DFT results

Task: estimate the r²SCAN+rVV10 result for PaS3 (P21/m).
Answer: in-plane electron effective mass 3.8 m0, density-of-states mass of conduction electrons 11 m0, electron effective density of states (Nc) at 300 K 8.6e+20 cm^-3, spacing of the two lowest CBs 0.00 eV, hole mass 1.9 m0 and in-plane effective mass of holes 1.8 m0

Task: estimate the DFT (r2SCAN) result for HfZrAuN (Cmcm).
Answer: elastic constant C11 323 GPa, elastic constant C12 93.9 GPa, elastic constant C13 116 GPa, elastic constant C22 309 GPa, elastic constant C23 145 GPa and elastic constant C33 352 GPa

Task: estimate the r²SCAN shifted to the HSE06 gap result for K2TeO4 (Fddd).
Answer: static index of refraction (electronic only) 1.61, high-frequency dielectric constant 2.59, real refractive index (589 nm) 1.63, zero-frequency electronic birefringence Δn(0) 0.025, Δn at 589 nm 0.026 and Abbe number (νd) 37

Task: estimate the r²SCAN+rVV10 result for N2O4IF5 (P-1).
Answer: E_hull 27 meV/atom, E_coh 3.19 eV per atom, density 3.30 g/cm3 and energy of formation including the spin-orbit interaction -0.947 eV per atom

Q: What does DFT (r2SCAN) give for IrLa4Ge (P21/m)?
A: The magnetization M is 0.12 μ_B/atom.

Q: What does r²SCAN+rVV10 give for Cd2Ba5Sb4O2 (C2/m)?
A: The volume per atom is 29.5 A^3/atom.
Measurements on it find a volume of 29.47 Å³/atom (200 K, diffraction).

Q: What does DFT (r2SCAN) give for In2RhNi (P4/mmm)?
A: The enthalpy of formation is -0.30 eV per atom.

Task: estimate the DFT (r2SCAN) result for GaAuAg14 (Amm2).
Answer: mean Bader effective charge QB of Ag 0.01 e, mean Bader effective charge QB of Au -0.44 e and mean Bader effective charge QB of Ga 0.35 e

Task: estimate the DFT (r2SCAN) result for Sn3Ir2Sc3 (P-62m).
Answer: bulk elastic modulus 112 GPa

Q: What does DFT (r2SCAN) give for PtYLiGe2 (I-4m2)?
A: The mean Li Bader volume is 3.1 Å3, the mean Y Bader volume is 16.0 Å3, the mean Pt Bader volume is 25.8 Å3 and the mean Ge Bader volume is 21.7 Å3.

Q: What does DFT (r2SCAN) give for Ba2Ge (Pnma)?
A: The mean Ba Bader volume is 33.0 Å3 and the mean Ge Bader volume is 51.0 Å3.

Task: estimate the DFT (r2SCAN) result for AlPt5 (C2/m).
Answer: absorptive part of the interband relative permittivity at 3 eV 12 and absorptive part of the interband relative permittivity at 5 eV 6.1

Q: What does DFT (r2SCAN) give for RhRu4V5 (P4/mmm)?
A: The bare conduction-electron plasma energy Ep is 4.90 eV, the smallest eigenvalue of the unscreened plasma frequency tensor is 4.27 eV, the lowest bulk plasmon energy is 10.80 eV, the opaque-surface solar absorptance α_sol is 36 %, the luminous transmittance of a 10 nm thick film is 15 % and the spectral extent of optical hyperbolicity is 0.00 eV.

Task: estimate the r²SCAN+rVV10 result for AcYNa2S4 (P2/m).
Answer: theoretical smallest same-k valence-to-conduction gap with SOC 2.80 eV

Q: What does r²SCAN+U shifted to the HSE06 gap give for CrAgF6 (P-1)?
A: The static index of refraction (electronic only) is 1.92, the high-frequency dielectric constant is 3.68, the real refractive index (589 nm) is 2.12, the zero-frequency electronic birefringence Δn(0) is 0.201, the Δn at 589 nm is 0.283 and the photon energy at which the direct absorption coefficient reaches 1 μm⁻¹ is 2.57 eV.

Q: What does DFT (r2SCAN) give for Ga2Ag4MgCa (R-3m)?
A: The mean Ca Bader volume is 13.6 Å3, the mean Mg Bader volume is 5.9 Å3, the mean Ag Bader volume is 23.2 Å3 and the mean Ga Bader volume is 19.4 Å3.

Task: estimate the r²SCAN shifted to the HSE06 gap result for Ag6TeO6 (R-3).
Answer: theoretical energy difference ΔE (absorption onset minus band gap) 0.85 eV, photon energy at which the direct absorption coefficient reaches 10 μm⁻¹ 2.85 eV, 589 nm absorption coefficient due to k-conserving transitions 1.1 per μm and η_max of an ideal 0.5 μm thick solar cell (direct transitions only) 12.0 %

Task: estimate the DFT (r2SCAN) result for Sc6SbS5 (C2/m).
Answer: elastic constant C46 27.3 GPa

Task: estimate the DFT (r2SCAN) result for Sc2Ru3Ir (P63/mmc).
Answer: enthalpy of formation -0.55 eV per atom

Q: What does DFT (r2SCAN) give for Al9Ir3Hf2 (Cmcm)?
A: The real part ε1 of the complex permittivity for 633 nm light is 16 and the ε″(633 nm) is 29.

Q: What does DFT (r2SCAN) give for Pd12Y3Sb (P4/mmm)?
A: The R at λ = 450 nm is 54 %, the R at λ = 550 nm is 52 %, the R at λ = 633 nm is 47 % and the R at λ = 650 nm is 48 %.

Q: What does DFT (r2SCAN) give for CrVB4 (Immm)?
A: The Cr quadrupolar coupling magnitude is 8.38 MHz, the highest zero-field quadrupole resonance frequency of the Cr nuclei is 4.29 MHz, the boron electric field gradient (Vzz) is 0.54 ×10²¹ V/m², the EFG asymmetry parameter η at the B site is 0.05, the B quadrupolar coupling magnitude is 0.533 MHz and the highest zero-field quadrupole resonance frequency of the B nuclei is 0.267 MHz.

Q: What does DFT (r2SCAN) give for MgNi2-type Fe2Sc?
A: The volume per atom is 14.6 A^3/atom.
When Fe2Sc (Fd-3m) is measured, the volume is 14.53 Å³/atom (diffraction).

Q: What does DFT (r2SCAN) give for MgNi5Al4 (P4/mmm)?
A: The wavelength of the dip in reflectivity is 520 nm and the reflectivity at the dip wavelength is 39 %.

Q: What does DFT (r2SCAN) give for ScAgF4 (P21/c)?
A: The mh* (12° from c*) is 3.6 m0, the b-axis hole mass mh,b is 3.8 m0 and the mh at 12° to [100] is 7.0 m0.

Q: What does r²SCAN shifted to the HSE06 gap with spin–orbit coupling give for TaRbCs2Po4 (I-42m)?
A: The theoretical energy difference ΔE (absorption onset minus band gap) is 0.03 eV, the photon energy at which the direct absorption coefficient reaches 10 μm⁻¹ is 2.07 eV, the 589 nm absorption coefficient due to k-conserving transitions is 11 per μm and the η_max of an ideal 0.5 μm thick solar cell (direct transitions only) is 32.2 %.

Q: What does r²SCAN+rVV10 give for C16H13N3O2 (P-1)?
A: The E_hull is 323 meV/atom, the E_coh is 5.11 eV per atom and the density is 1.45 g/cm3.

Q: What does DFT (r2SCAN) give for Ge64O (P-43m)?
A: The oxygen electric field gradient (Vzz) is 0.00 ×10²¹ V/m².

Q: What does DFT (r2SCAN) give for GaNi3 (P63/mmc)?
A: The worst-axis ρ0λ is 26.0 ×10⁻¹⁶ Ω m².

Q: What does hybrid DFT (HSE06) give for Li2TeBr6 (P-31m)?
A: The theoretical direct gap Eg^dir is 2.89 eV, the theoretical band-gap energy (incl. SOC) is 2.51 eV and the theoretical smallest same-k valence-to-conduction gap with SOC is 2.51 eV.

Q: What does DFT (r2SCAN) give for K3NaBe2F8 (P-3m1)?
A: The modulus of rigidity (G) is 22.6 GPa, the Young's modulus E is 56.9 GPa, the negative ratio of transverse to axial strain is 0.26, the density is 2.68 g/cm3, the bulk modulus of elasticity is 39.1 GPa and the AU is 0.57.

Task: estimate the r²SCAN+rVV10 result for Ba4Rh2AgZn (P-6m2).
Answer: absorptive part of the interband relative permittivity at 3 eV 6.7 and absorptive part of the interband relative permittivity at 5 eV 2.3